## SnGeSi6 in Pmm2, at 3 GPa
hybrid DFT (HSE06) results
lattice parameter along the a axis: 3.914 Å
length of lattice vector b: 3.914 Å
unit cell dimension c: 11.12 Å
calculated density: 3.506 g/cm^3
mean NN distance: 2.375 Å
distance from germanium to the closest atom in its first coordination shell: 2.388 Å

## Ga₃TeSe₂ in No. 8, (001)-plane biaxial strain: +0.5%
r2SCAN+D3(BJ) results
lattice parameter along the a axis: 16.68 Å
length of lattice vector b: 3.891 Å
unit cell dimension c: 12.36 Å
calculated density: 5.096 g/cm^3
mean NN distance: 2.473 Å
distance from tellurium to the closest atom in its first coordination shell: 2.629 Å

## CaCuF6 in R-3
DFT (r2SCAN) results
remark: doubtful: two programs disagree under PBEsol
lattice parameter along the a axis: 5.017 Å

## NiO2F2 in P-1, -1.2% uniaxial strain along [010]
r2SCAN+rVV10 results
lattice parameter along the a axis: 4.723 Å
length of lattice vector b: 4.825 Å
unit cell dimension c: 5.297 Å
calculated density: 3.993 g/cm^3
mean NN distance: 1.600 Å
distance from fluorine to the closest atom in its first coordination shell: 1.815 Å

## Ti₂YN₃ in No. 139, under 6 GPa pressure
DFT (r2SCAN) results
lattice parameter along the a axis: 3.164 Å
unit cell dimension c: 13.18 Å
calculated density: 5.707 g/cm^3
mean NN distance: 2.075 Å
distance from yttrium to the closest atom in its first coordination shell: 2.237 Å
longest Y bond length in the first coordination shell: 2.324 Å

## MgCd2Se3 in Cmc21
hybrid DFT (HSE06) results
lattice parameter along the a axis: 12.91 Å
length of lattice vector b: 7.453 Å
unit cell dimension c: 7.008 Å
calculated density: 4.789 g/cm^3
mean NN distance: 2.604 Å
distance from cadmium to the closest atom in its first coordination shell: 2.658 Å

## CdCN₂ in No. 166, +1.5% uniaxial strain parallel to [11̄00]
DFT (PBEsol) results
lattice parameter along the a axis: 3.570 Å
unit cell dimension c: 14.49 Å
calculated density: 4.796 g/cm^3
mean NN distance: 1.517 Å
distance from nitrogen to the closest atom in its first coordination shell: 1.236 Å
longest N bond length in the first coordination shell: 1.236 Å
lab value: unstrained CdCN2 (R-3m): a = 3.532, c = 14.555 Å (diffraction)

## AlBAs2 in R3m, -2% uniaxial strain along [1-100]
DFT (r2SCAN) results
lattice parameter along the a axis: 3.644 Å
unit cell dimension c: 18.62 Å
calculated density: 4.311 g/cm^3
mean NN distance: 2.172 Å
distance from arsenic to the closest atom in its first coordination shell: 2.076 Å
longest As bond length in the first coordination shell: 2.461 Å